Formula; Space group; Method; Remark; Result; experiment
Ag2CuTaTe4; P-42m; HSE06 hybrid DFT; -; "calculated Eg^dir 2.23 eV; bandgap calculated with spin–orbit coupling (SOC) 1.66 eV"; -
Na2Sc2Sb2O; I4/mmm; the RPA on the volume (on PBEsol's orbitals); -; RPA equilibrium volume 22.29 Å^3/atom; -
As2 Fe1 Ti3; P-4m2; r²SCAN+DMFT at 600 K with a fixed double counting, paramagnetic; -; "charge gap of the paramagnetic DMFT solution 0.0 eV; mass enhancement m*/m from DFT+DMFT 1.37; DMFT-calculated electronic heat capacity coefficient per f.u. 15.1 mJ/(mol K²); instantaneous local moment (DFT+DMFT) 1.848 μB; long-lived local magnetic moment (DMFT) 0.56 μB"; -
Mn8Ge; Fmmm; r2SCAN meta-GGA; -; mean atomic volume 14.8 Å^3/atom; -
Al6 Nd1 Ni4; P-6m2; r2SCAN meta-GGA; -; ΔEf -0.60 eV per atom; -
Cu3 Gd1 O7 Sr2; Pmmm; PBEsol+DMFT at 600 K, paramagnetic; -; "mass enhancement m*/m from DFT+DMFT 2.35; DMFT-calculated electronic heat capacity coefficient per f.u. 16.5 mJ/(mol K²); largest single-axis instantaneous local moment from dynamical mean-field theory 0.89 μB; DMFT long-time local moment along one axis in the paramagnetic state, maximum over sites 0.34 μB; DMFT band gap in the paramagnetic phase 0.0 eV"; -
K1 Li1 S1; P4/nmm; r2SCAN meta-GGA; -; "density 2.01 g/cm3; energy relative to competing phases -41 meV atom⁻¹; cohesion energy 3.22 eV per atom"; -
La3 Ni1 Sn2; Pnma; r2SCAN meta-GGA; -; mean atomic volume 29.9 Å^3/atom; -
iron monoboride; Cmcm; r2SCAN meta-GGA; -; mean atomic volume 8.1 Å^3/atom; FeB (Pnma): volume 8.23 Å³/atom (300 K, diffraction)
B6 Co2 Gd1; Immm; r2SCAN meta-GGA; -; "elastic shear modulus 155 GPa; Young's modulus E 381 GPa"; -
Br2 H1 N3 Sr6; P-3m1; r2SCAN meta-GGA; -; mean atomic volume 22.9 Å^3/atom; -
Cs1 Cu2 P1; I41/amd; AFQMC on cohesion (with the RPA's size correction); -; "cohesive energy from auxiliary-field quantum Monte Carlo 3.107 eV per atom; relative correlation contribution to the cohesive energy 60 %"; -
sodium oxide; Fm-3m; r2SCAN meta-GGA; -; calculated VBM–CBM gap 2.62 eV; -
B1 magnesium oxide; -; r²SCAN+rVV10; -; bulk modulus B0 170 GPa; bulk modulus 164 GPa
S3 Se1 Sr4; C2/m; G0W0@HSE06; -; "lowest direct QP gap from one-shot GW starting from HSE06 4.81 eV; minimum direct gap minus fundamental gap (G0W0 on HSE06) 0.39 eV"; -
MgGa2SiN4; Pmn21; r2SCAN meta-GGA; -; "density 4.69 g/cm3; energy relative to competing phases 6 meV atom⁻¹; cohesion energy 4.91 eV per atom"; -
Al2 Ga2 Mn3 (20-3) surface; C2/m; r2SCAN meta-GGA; -; WF 4.41 eV; -
Cs2Mn3S4; Ibam; r2SCAN meta-GGA; -; "maximum local moment m_max 4.13 μB; μ_0M_s 0.00 T; energetic preference for ferromagnetism over the lowest-lying alternative ordering -273 meV per magnetic atom"; -
B2 Na4 O5; C2/c; r2SCAN meta-GGA; -; mean atomic volume 11.2 Å^3/atom; volume 11.42 Å³/atom (diffraction)
As2 Ba3 P1; P-62m; r²SCAN+rVV10; -; net magnetic moment μ 0.00 μ_B/atom; -
Cu1 Er4 S3 (201) surface; Cmmm; r2SCAN meta-GGA; -; surface energy 0.83 J/m²; -
As2 Cu3 K2 Rb1; R-3m; r2SCAN meta-GGA; -; net magnetic moment μ 0.00 μ_B/atom; -
La1 Mn1 Si1; P4/nmm; r2SCAN meta-GGA; -; bulk modulus B0 61 GPa; -
arsenic pentaselenide; Fdd2; HSE06 hybrid DFT; -; calculated VBM–CBM gap 2.39 eV; -
Cd1 Ge1 Li2 S4 (120) surface; Pmn21; r²SCAN+rVV10; -; surface energy 0.43 J/m²; -
cubic gallium phosphide (311) surface; -; r2SCAN meta-GGA; may be polar; surface energy 1.14 J/m²; GaP (F-43m): surface energy 2.6 J/m² (single crystal, (100) face, indentation bend fracture)
MgGa2SnN4; Pmn21; HSE06 hybrid DFT; -; calculated Eg^dir 2.57 eV; -
ScZnAl; P63/mmc; r2SCAN meta-GGA; -; "density 4.30 g/cm3; energy relative to competing phases 16 meV atom⁻¹; cohesion energy 3.50 eV per atom; N(EF) 0.56 per eV per atom"; -
Pd1 Sn1 Y2; P21/m; r²SCAN+rVV10; -; "elastic shear modulus 38 GPa; Young's modulus E 98 GPa"; -
Hg1 Sn1 Sr1; P63mc; r²SCAN+rVV10; -; mean atomic volume 28.6 Å^3/atom; -
Al12 Fe1 Mn1; Amm2; r2SCAN meta-GGA; -; "density 3.47 g/cm3; energy relative to competing phases 8 meV atom⁻¹; cohesion energy 3.77 eV per atom; N(EF) 0.24 per eV per atom"; -
SrLa2Ta2N6; I4/mmm; r2SCAN meta-GGA; -; mean atomic volume 15.4 Å^3/atom; -